DFT results

YScN2 (space group P-4m2, No. 115) / PET-OMat-S+D3(BJ) (machine-learned potential) / volume 16 Å³ per atom
SrGaSnH (space group P3m1, No. 156), ε_biax = +0.8% in the (0001) plane / MACE-MPA-0 (machine-learned potential) / energy relative to the unstrained cell 0.859 meV/atom / mean in-plane stress, positive in tension 0.780 GPa
wurtzite ZnTe (space group P6_3mc, No. 186), under an applied pressure of 6 GPa / r2SCAN / volume 26 Å³ per atom [experimental value: ZnTe (P63mc) at ambient pressure: volume = 27.59 Å³/atom (diffraction)]
TaMo (space group Pm-3m, No. 221), using the WMo cell parameters / PBEsol (remark: doubtful) / mean Fermi velocity 8.988 10⁵ m/s
NaInO2 (space group R-3m, No. 166), -0.75% [0001] uniaxial strain / PBEsol / shear modulus (Hill average) 60.07 GPa / Young's modulus (Hill average) 150.6 GPa / elastic constant C11 225.2 GPa / elastic constant C12 77.02 GPa / elastic constant C13 48.17 GPa
BeTe (space group F-43m) / PBE / volume 23 Å³ per atom
Zr3InN4 (space group Pm-3m, No. 221) / PBE (remark: doubtful) / density of states within about 0.4 eV of the Fermi level 0.303 states/eV per atom
wurtzite ZnS, ε_biax = +2.25% in the (0001) plane / LDA (remark: without LO-TO splitting) / top optical phonon 341 cm⁻¹ [experimental value: unstrained ZnS (F-43m): highest zone-centre phonon = 276.9 cm⁻¹ (inelastic neutron scattering at room temperature)]